{"formula": "monoclinic ReWMoO9", "sg": "#10", "xc": "DFT-PBE", "average volume per atom [Å³ per atom]": 15.0}
{"formula": "hexagonal PdIn3", "sg": "#194", "xc": "DFT-r2SCAN", "average volume per atom [Å³ per atom]": 25.1}
{"formula": "HfWZn6", "sg": "P4/mmm", "xc": "DFT (LDA)", "average volume per atom [Å³ per atom]": 14.1}
{"formula": "Ga4Te3S", "sg": "P3m1", "xc": "PET-OMat-S+D3(BJ) (machine-learned potential)", "average volume per atom [Å³ per atom]": 27.8}
{"formula": "orthorhombic ordered HgTe0.5S0.5", "sg": "#69", "case": "external pressure of 4 GPa", "xc": "DFT-PBEsol", "average volume per atom [Å³ per atom]": 23.0}
{"formula": "trigonal InGa5SbAs5", "sg": "#156", "case": "ε_biax = +1% in the (0001) plane", "xc": "DFT-PBEsol", "average volume per atom [Å³ per atom]": 24.9}
{"formula": "MgCuPBr", "sg": "R3m", "xc": "PBE+D3(BJ)", "average volume per atom [Å³ per atom]": 20.0}
{"formula": "orthorhombic ordered In0.4Ga0.2Al0.4As", "sg": "#44", "xc": "DFT (LDA)", "average volume per atom [Å³ per atom]": 24.2}
{"formula": "orthorhombic MnPd2", "sg": "#62", "case": "ε_biax = -2% in the (001) plane", "xc": "MACE-MPA-0 (machine-learned potential)", "average volume per atom [Å³ per atom]": 15.0}
{"formula": "CdI2-type hafnium disulfide", "xc": "DFT (LDA)", "average volume per atom [Å³ per atom]": 20.7}
{"formula": "rhombohedral BiFeO3 (bismuth ferrite)", "sg": "#160", "xc": "SevenNet-0 (machine-learned potential)", "average volume per atom [Å³ per atom]": 13.5, "observed": "BiFeO3 (R3c): volume 12.47 Å³/atom (295 K, diffraction)"}
{"formula": "monoclinic Li2Pt7Pd7", "sg": "#8", "case": "ε_biax = -1.6% in the (010) plane", "xc": "DFT-PBE", "average volume per atom [Å³ per atom]": 14.8}